First-principles data

[DFT (r2SCAN)] ZnMnN2 in P1: V/N = 11.2 Å³/atom
[r2SCAN+rVV10] chromium(II) telluride in Fm-3m: V/N = 23.2 Å³/atom; vs lab value: CrTe (P63/mmc): volume 21.31 Å³/atom (diffraction)
[r2SCAN+rVV10] CoTa2S6 in C2/m: V/N = 18.7 Å³/atom
[DFT (r2SCAN)] BaGe2NbN5 in P-62c: V/N = 14.9 Å³/atom
[hybrid DFT (HSE06)] Fe2AlVO6 in R3: V/N = 9.7 Å³/atom
[r2SCAN+rVV10] WP4 in Pmc21, no spin: V/N = 17.4 Å³/atom
[DFT (r2SCAN)] Cu3InO3 in I4132: V/N = 15.3 Å³/atom
[DFT (r2SCAN)] Ni2Cu3Au4 in I4/mmm: V/N = 14.0 Å³/atom
[DFT (r2SCAN)] dichromium carbide in P-3m1: V/N = 10.1 Å³/atom
[DFT (r2SCAN)] BaAl2Ge in Amm2: V/N = 24.9 Å³/atom
[DFT (r2SCAN)] ReCoB in Pnma: V/N = 9.8 Å³/atom; vs lab value: volume 9.94 Å³/atom (diffraction)
[r2SCAN+rVV10] CuIn4O3(OH)9 in P1: V/N = 9.4 Å³/atom
[DFT (r2SCAN)] RuIr11 in P-1: V/N = 14.1 Å³/atom
[DFT (r2SCAN)] Ag2MgO2 in P21212: V/N = 14.2 Å³/atom
[DFT (r2SCAN)] YTi2N2 in Immm: V/N = 13.8 Å³/atom
[DFT (r2SCAN)] K3DyF6 in R3m: V/N = 21.0 Å³/atom